Crystal, Space group, System, expt., Method, Volume [Å³/atom]
TiGeSiO6, P2, -3% uniaxial strain along [010], -, GGA-PBEsol, 17
Ba2SrTi3O9, P3m1, -, -, MACE-MPA-0 (machine-learned potential), 13
AlB3Sb4, Pmm2, -, -, r²SCAN+rVV10, 26
trigonal potassium fluorogermanate, -, -, volume 14.13 Å³/atom (diffraction), MACE-MPA-0+D3(BJ) (machine-learned potential), 14
gamma-TiCu, P4/nmm, -3% uniaxial strain along [001], unstrained TiCu (P4/nmm): volume 14.22 Å³/atom (diffraction), GGA-PBE, 14
ZrMn6Al6, Immm, -, -, GGA-PBE, 14
ordered Hf0.25Ti0.75Si, P21/m, P21/m order with 30% unlike pairs, -, r²SCAN, 15
ordered AlSb0.75P0.25, P-43m, -, -, GGA-PBEsol, 27
Sn3ZrSr4O12, Pmmm, at 2 GPa, -, r²SCAN, 14
ordered W0.75Mo0.25S2, Pmm2, -0.8% biaxial strain in the (010) plane, -, GFN1-xTB (tight binding), 17
Sc2GaN3, P3m1, -, -, SevenNet-l3i5 (machine-learned potential), 14
AlIn2P2Sb, P3m1, -, -, GGA-PBE, 27